DFT results

When HfBaS$_3$ (R-3c, No. 167) is calculated with SCAN+rVV10 (remark: doubtful), the hole effective mass (harmonic mean over directions) is 0.356 m_e.
When Pt$_2$ScYMg (I-4m2, No. 119) is calculated with optB88-vdW (remark: doubtful: it includes the strain energy of another functional's geometry), the formation enthalpy is -1.03 eV per atom.
We ran PET-OMAD-S (machine-learned potential) on ordered MgSe$_{0.2}$Te$_{0.8}$ (I-4m2, No. 119) (-1% biaxial strain in the (001) plane) and found that its strain energy is 0.668 meV/atom and its average in-plane stress (σ$_{xx}$ + σ$_{yy}$)/2 (tensile > 0) is -0.344 GPa.
We ran HISS on SnPbTe$_2$ (R3m, No. 160) (-1.2% uniaxial strain along [1-100]) and found that its V/N is 34.9 Å³/atom.
Experiment gives MgSiN2 (Pna21) a smallest direct gap of 6.35 eV (film, optical transmittance). When chalcopyrite MgSiN$_2$ (I-42d, No. 122) (at 5 GPa) is calculated with evGW0@PBEsol, the computed smallest direct gap is 5.139 eV.
When AlZnAgS$_3$ (Cm, No. 8) (on the lattice of AgZnGaS3) is calculated with r2SCAN+D4, the computed energy gap is 1.80 eV.
We ran GGA-PBEsol on Re$_2$TiV$_9$ (Cmmm, No. 65) and found that its B$_0$ is 221 GPa.
When Ca$_5$SrAs$_3$At$_3$ (Cm, No. 8) (at 6 GPa) is calculated with r²SCAN, the computed energy gap is 1.59 eV.
We ran MS2 on full-Heusler Pd$_2$MgSb and found that its formation enthalpy is -0.64 eV per atom.
In the lab, VF5 (Pnma) at ambient pressure shows a volume of 14.16 Å³/atom (diffraction). We ran HSE06+D3(BJ) on VF5 (Cc) (at 1 GPa) and found that its V/N is 13.8 Å³/atom.
We ran GFN1-xTB (tight binding) on AlGa$_2$PAs$_2$ (P3m1, No. 156) and found that its frequency of the lowest Γ-point optical mode (negative values denote imaginary frequencies) is 45.75 cm-1.
When Al$_6$InMgBa$_2$ (C222, No. 21) is calculated with MS2, the V/N is 24.5 Å³/atom.
When V$_2$S$_5$ (P2$_1$/m, No. 11) is calculated with r2SCAN+D3(BJ), the frequency of the lowest Γ-point optical mode (negative values denote imaginary frequencies) is 74.24 cm-1.
When InGa3Te3Se (P3m1) (+1.5% biaxial strain in the (0001) plane) is calculated with HSE06+D3, the computed smallest direct gap is 0.959 eV, the strain energy is 3.640 meV/atom and the average in-plane stress (σ$_{xx}$ + σ$_{yy}$)/2 (tensile > 0) is 1.241 GPa.
We ran PET-OMAD-S (machine-learned potential) on CuSrSeF (P4/nmm, No. 129) (-2% uniaxial strain along [110]) and found that its frequency of the lowest Γ-point optical mode (negative values denote imaginary frequencies) is 50.44 cm-1.
We ran r²SCAN on GaIr$_2$Zr (I4/mmm, No. 139) (on the lattice of TiIr2Ga) and found that its computed energy gap is 0.00 eV.
We ran r²SCAN on ordered Cd$_{0.25}$Zn$_{0.75}$WO$_4$ (P2, No. 3) and found that its static dielectric constant ε$_0$ is 17.6.
When Al$_2$GaTi (I4/mmm, No. 139) is calculated with r²SCAN, the V/N is 15.6 Å³/atom.
When Cu$_2$NiSc$_3$ (Cmmm, No. 65) (+3% biaxial strain in the (001) plane) is calculated with r2SCAN+rVV10 (remark: doubtful), the strain energy is 13.41 meV/atom.
We ran MACE-MPA-0 (machine-learned potential) on Hg2GeSiSb4 (I-4) and found that its stiffness matrix element C44 is 15.67 GPa, its ν$_{VRH}$ is 0.359, its polycrystalline P-wave velocity is 2.924 km s⁻¹, its v$_t$ (polycrystal) is 1.371 km s⁻¹ and its Debye temperature (elastic) is 144.3 K.
Experimentally, AlTi2C (P63/mmc) has a resistivity of 40 μΩ cm (ceramic). We ran GGA-PBEsol on AlTi$_2$C (R-3m, No. 166) and found that its basal-plane resistivity due to electron-phonon scattering at 300 K is 11.60 uOhm cm, its phonon-limited resistivity along the c axis at 300 K is 48.64 uOhm cm, its λ is 0.191 and its electron mean free path λ (300 K) is 11.99 nm.
When Ag2ZnSnS4 (Pc) is calculated with PBEsol+D3, the computed energy gap is 0.61 eV.
We ran DFT-LDA on TlInF2 (Imma) and found that its conduction-band effective mass is 0.30 m_e.
We ran r²SCAN on LiH (R3m) (-1.5% biaxial strain in the (0001) plane) and found that its strain energy is 1.311 meV/atom and its average in-plane stress (σ$_{xx}$ + σ$_{yy}$)/2 (tensile > 0) is -1.765 GPa.